DFT results

PBEsol run on Sn2O3, P substituting for Sn (6-fold site) in a sheet, 1 in 12 finished: workfunction = 3.53 eV
PBEsol run on orthorhombic La3PSe2 [Immm] finished: average volume per atom = 27.1 Å^3/atom
PBEsol run on cubic MnAu2Zn [Fm-3m] finished: magnetization M = 0.99 μ_B/atom; vs measured: MnAu2Zn (B2, Pm-3m): saturation moment per atom = 1.15 μB
BEEF-vdW run on Hf2S [P63/mmc], (11-20) surface, 6.7 Å film (remark: doubtful: it includes the strain energy of another functional's geometry) finished: surface energy per unit area = 1.91 J m-2
r²SCAN+D4 run on orthorhombic CsAuZnSe2 [Cmme] finished: static relative permittivity = 9.3
HSEsol run on tetragonal Ca2Pd4InSb3 [P-4m2] finished: density of states within about 0.4 eV of the Fermi energy = 0.407 states/eV per atom
MACE-MPA-0 (machine-learned potential) run on orthorhombic MoCoP [Pnma], V_Co^× defect, 24-atom host supercell, chemical potentials taken from the elemental phases finished: formation energy = 1.13 eV
HSE12 run on Co2CuSi2 [P4/mbm], Sn substituting for Si, 1 in 12 finished: density of states within about 0.4 eV of the Fermi energy = 0.192 states/eV per atom
HSE06 run on monoclinic ordered In0.5Al0.5As0.25Sb0.75 [Pm], V_In^× defect (next to 4 Sb), 32-atom host supercell, chemical potentials taken from the elemental phases (remark: doubtful: it includes the strain energy of another functional's geometry) finished: formation energy = 2.76 eV
PBEsol+D3(BJ) run on monoclinic RbSnCl2I(001) [P21/m], 8.2 Å slab (remark: doubtful: it includes the strain energy of another functional's geometry) finished: surface energy per unit area = 0.19 J m-2
DD-r²SCANH run on tetragonal Sr2CuInO3S [P4/nmm], K_Sr defect (4-fold site), 1/8 substitution finished: computed largest energy gap near the Fermi level = 2.161 eV, computed gap between the highest occupied and lowest unoccupied levels = 0.000 eV; vs measured: undoped Sr2CuInO3S (P4/nmm): band gap = 2.29 eV (powder, diffuse reflectance)
PBEsol run on tetragonal Co2Cu2Al [I4/mmm] finished: bulk modulus B_0 = 186 GPa